First-principles data

compound, space group, theory, remark, highest-frequency Γ mode without LO–TO splitting [cm⁻¹], measured
KNb3O8, Cmcm, GGA-PBE, without LO-TO splitting, 959, -
CsCl-type CsI, Pm-3m, vdW-DF3-opt2, without LO-TO splitting, 65, highest zone-centre phonon = 63.7 cm⁻¹ (give or take 1.7)
rock salt CaSe, -, HSEsol, without LO-TO splitting, 185, "highest zone-centre phonon = 168 cm⁻¹ (single crystal, infrared reflection)"
ferroelectric NaNO2, -, HSE06+D3, without LO-TO splitting, 1436, "highest zone-centre phonon = 1320 cm⁻¹ (ferroelectric, 298 K, A1 internal mode nu1, only TO modes listed)"